First-principles data

r²SCAN+U predicts that CrVWO6 (space group P42nm) has a largest altermagnetic splitting of 0.32 eV, a mean altermagnetic splitting of 0.080 eV and a lead of the best altermagnetic order over the best other of 5.9 meV per magnetic atom.
r²SCAN+rVV10 predicts that BaFe2Se4 (space group I4/m) has a net moment of 0.00 μB per atom.
r²SCAN gives Ta3Mo3B2P (space group P-62m, no. 189) (nonmagnetic calculation) a density of 11.98 g/cm³, a cohesive energy of 6.76 eV/atom and a states at Fermi level of 0.479 per eV per atom.
r²SCAN+rVV10 predicts that NaLiB2O4 (space group I-4, no. 82) has a calculated band gap of 7.80 eV.
r²SCAN gives Mn2NiAuSb2 (space group P3m1, no. 156) (remark: the magnetic order is undecided) a largest atomic moment of 4.27 μB, a magnetisation of 0.00 T, a size of the spin polarisation at Fermi level of 0.0 % and a lead of parallel spins over the best other order of -2 meV per magnetic atom.
r²SCAN+rVV10 gives Cs2Bi2MnS5 (space group Pnma, no. 62) an energy of formation of -0.99 eV per atom.
r²SCAN gives Ba5PdTlPb (space group Fmmm, no. 69) a density of 6.04 g/cm³ and a cohesive energy of 2.95 eV/atom.
PBE gives Ba2BiScO6 (space group C2/m) a net moment of 0.00 μB per atom.
HSE06 gives LiMn2AgAs2 (space group P4222, no. 93) a calculated band gap of 1.28 eV.
r²SCAN predicts that Sr3Co2O8 (space group R-3m, no. 166) has a net moment of 0.00 μB per atom.
r²SCAN gives U3Pt2Si4 (space group P-62m, no. 189) a volume of 19.8 Å³ per atom.
HSE06 gives Cs2ScAlS4 (space group C2/c, no. 15) an energy of formation of -1.63 eV per atom.
r²SCAN+U predicts that RaBaFeWO6 (space group P42/mmc, no. 131) has an energy of formation of -2.63 eV per atom.
r²SCAN predicts that Sc3Ru2C3 (space group Cmcm, no. 63) has a calculated band gap of 0.00 eV.
r²SCAN gives Li2WO4 (space group C2, no. 5) a volume of 13.6 Å³ per atom. Measurements on Li2WO4 (C2/c) find a volume of 10.36 Å³/atom (diffraction).
r²SCAN+rVV10 predicts that BiIrSe (space group P213, no. 198) has a density of 12.64 g/cm³, an energy above competing phases of -79 meV/atom and a cohesive energy of 4.61 eV/atom. Experimentally, BiIrSe (P213) has a density of 12.82 g/cm³ (pyrite type, 298 K, ordered, X-ray density).